DFT results

1. Co3AlSi5 in C2/c, (110) surface, 9.7 Å film: DFT (LDA) near-Fermi-level density of states (DOS, window half-width ≈ 0.2 eV) 0.603 states/eV per atom
2. AgCu2 in Fd-3m, Au substituting for Ag, 1 in 8: r2SCAN+SOC energy of substitution -0.24 eV
3. HfPtAl in P-62m: r2SCAN+SOC near-Fermi-level density of states (DOS, window half-width ≈ 0.2 eV) 0.368 states/eV per atom
4. Ga4Mn3 in R-3m, no. 166, neutral Ga_Mn center (11-fold site), periodic cell with 28 atoms: DFT-HSE06 near-Fermi-level density of states (DOS, window half-width ≈ 0.4 eV) 0.339 states/eV per atom, spin polarization near EF -21.53 %, total spin magnetic moment of the cell 36.6 μB, largest single-site spin moment (m_max) 3.689 μB
5. AuPtLaSi2 (100) surface in P4/nmm, no. 129, slab thickness = 8.6 Å: DFT-PBEsol E_surf 1.46 J/m2
6. RhFe7 in R-3m, no. 166: DFT-r2SCAN a-axis lattice constant 8.173 Å, cell length c 10.12 Å
7. Ni3Sn in P63/mmc, Ga substituting for Sn, 1 in 6: DFT-r2SCAN energy of substitution -0.38 eV
8. Al2CoRh in Fm-3m, no. 225, Fe_Co center, substitution level 1/8: HISS near-Fermi-level density of states (DOS, window half-width ≈ 0.4 eV) 0.137 states/eV per atom
9. InCu2IrSc4 (11-20) surface in R-3m, no. 166, slab thickness = 11.6 Å: DFT-r2SCAN E_surf 1.33 J/m2
10. AgRh3Ba8 in R-3m, no. 166, neutral Ba_i center, periodic cell with 24 atoms: DFT-r2SCAN near-Fermi-level density of states (DOS, window half-width ≈ 0.4 eV) 0.683 states/eV per atom
11. CsRbPtBi2 in Cmcm: evGW0@PBEsol computed bandgap energy 0.74 eV
12. RhZrMg (001) surface in Pnma, no. 62, slab thickness = 12.2 Å: DFT-PBEsol E_surf 2.01 J/m2
13. PtHf3S4Te4 in P2/m, no. 10, sheet, 2 layers thick: HSE03 work function Φ 4.93 eV
14. CaTl3 in Pm-3m: PET-OMat-S (machine-learned potential) formation energy -0.26 eV per atom
15. In2CuAgSe4 (100) surface in I-42m, no. 121, slab thickness = 5.9 Å: DFT-HSE06 CBM depth below vacuum 4.75 eV
16. Y5SbBi4 in Immm: DFT-r2SCAN a-axis lattice constant 4.455 Å, b lattice parameter 6.300 Å, cell length c 22.27 Å, volumetric mass density 7.451 g/cm3, average nearest-neighbor distance 3.139 Å, minimum nearest-neighbour distance 3.115 Å
17. V2O5 in P-1, Re substituting for V (5-fold site), 1 in 8: rVV10 (remark: doubtful: differences from other cells or methods may come from unequal k-meshes, smearings or other settings) largest single-site spin moment (m_max) 0.338 μB
18. Ag2Te3 (010) surface in Immm, no. 71, slab thickness = 13.0 Å: DFT-PBEsol E_surf 0.48 J/m2
19. TiCs2F4Cl2 (010) surface in C2/m, no. 12, slab thickness = 13.7 Å: DFT (LDA) (remark: doubtful: it includes the strain energy of another functional's geometry) E_surf 0.19 J/m2
20. AlIn2As3 (110) surface in C2221, no. 20, slab thickness = 16.9 Å: DFT-PBEsol CBM depth below vacuum 3.85 eV
21. Zr4N5, (100) film, about 11 Å thick: DFT-HSE06 computed bandgap energy 0.00 eV
22. AgGaS2 in Fdd2: DFT-r2SCAN computed bandgap energy 1.54 eV; vs measured: AgGaS2 (I-42d): band gap = 2.73 eV
23. HfFe2Al in Immm: HSEsol computed bandgap energy 0.00 eV
24. Al4NiRh2 (0001) surface in R-3m, no. 166, slab thickness = 20.0 Å: DFT-HSE06 (remark: doubtful: it includes the strain energy of another functional's geometry) E_surf 1.61 J/m2
25. Ga2TeS in Cm, no. 8: r2SCAN+D3(BJ) a-axis lattice constant 16.60 Å, b lattice parameter 3.863 Å, cell length c 10.49 Å
26. Sc2AgGa2 in P4/mbm: optB88-vdW (remark: doubtful: it includes the strain energy of another functional's geometry) formation energy -0.53 eV per atom
27. SnCsFBr2 in P-1, no. 2, neutral V_Cs center, periodic cell with 30 atoms: r2SCAN+rVV10 total spin magnetic moment of the cell 1 μB, largest single-site spin moment (m_max) 0.132 μB
28. GaRuMg2 (10-10) surface in P63/mmc, no. 194, slab thickness = 14.9 Å: DFT-HSE06 computed bandgap energy 0.00 eV
29. In3Al2GaP6 in Cm: DFT-PBEsol low-frequency dielectric constant 12.6
30. FeTaGe in P63mc, no. 186: PET-OMat-S (machine-learned potential) (remark: without LO-TO splitting) highest optical phonon frequency at Γ 271 cm^-1
31. BaZn2Sb2 in P-3m1, (11-20) surface, 4.5 Å film: DFT-r2SCAN ionization energy 3.94 eV
32. 2H β-CuCNS, Pb_Cu center, substitution level 1/8: DFT-r2SCAN mean shortest interatomic distance from the doping site 2.445 Å, volume change per atom 3.400 %